{"formula": "HgZnSTe", "sg": "R3m, No. 160", "xc": "r2SCAN", "lattice constant a [Å]": 4.265, "lattice constant c [Å]": 20.68, "density [g/cm³]": 6.506, "mean distance to the nearest neighbour [Å]": 2.464, "mean distance from Zn to its 4 nearest neighbours [Å]": 2.548}
{"formula": "Sc₃BiSeTe₅", "sg": "Cm, No. 8", "case": "2D form, 1-layer slab", "xc": "PBE+D3(BJ)", "mean distance to the nearest neighbour [Å]": 2.815, "height between the outermost atoms [Å]": 7.571, "lattice constant a [Å]": 3.929, "lattice constant b [Å]": 14.54}
{"formula": "silver subfluoride (Ag2F)", "sg": "P-3m1", "case": "(11-20) surface, 5.9 Å film", "xc": "PBEsol", "work function [eV]": 4.77}
{"formula": "B1 AlN", "case": "(1 1 0) slab, film 12.9 angstroms in thickness", "measured": "AlN (F-43m): smallest direct gap = 5.93 eV (film, spectroscopic ellipsometry)", "xc": "PBE", "calculated smallest direct gap [eV]": 1.156}
{"formula": "Ti₇Hf₂", "sg": "Amm2, No. 38", "xc": "PBE", "remark": "doubtful: it includes the strain energy of another functional's geometry", "formation energy [eV per atom]": 0.07}
{"formula": "GeBiSbS₄", "sg": "R3m, No. 160", "xc": "rVV10", "lattice constant a [Å]": 3.972, "lattice constant c [Å]": 38.16}
{"formula": "SnHfSe₄", "sg": "C2/m, No. 12", "case": "2D form, 1-layer slab", "xc": "HSE06@PBE", "ionization energy [eV]": 6.22}
{"formula": "AlGaAsP", "sg": "Cm, No. 8", "xc": "SevenNet-0 (machine-learned potential)", "volume [Å³ per atom]": 22.1}